Computed values

| Formula | Space group | Case | Method | Remark | Result | observed |
|---|---|---|---|---|---|---|
| W<sub>2</sub>Nb<sub>2</sub>S<sub>3</sub>Se<sub>5</sub> | Pm | - | PBE | - | theoretical E<sub>g</sub> 0.00 eV | - |
| rock salt zirconium(III) nitride | - | +1.6% biaxial strain in the (001) plane | PBEsol | - | atomic volume 12.1 Å3/atom | unstrained ZrN (Fm-3m): volume 11.99 Å³/atom (diffraction) |
| MgCd2ZnS4 | P3m1 | - | revPBE | doubtful: it includes the strain energy of another functional's geometry | ΔE<sub>f</sub> -0.82 eV per atom | - |
| Cs<sub>3</sub>MoF<sub>6</sub> | Fm-3m | at 15 GPa | HSE06@PBE | - | net magnetic moment μ 0.30 μB/atom | - |